{"formula": "B2 HfRu", "sg": "Pm-3m", "xc": "GGA-PBEsol", "V/N [Å3/atom]": 17, "lab value": "volume 16.77 Å³/atom (diffraction)"}
{"formula": "CdSe", "sg": "#194", "xc": "GGA-PBE", "V/N [Å3/atom]": 24, "lab value": "CdSe (P63mc): volume 28.05 Å³/atom (diffraction)"}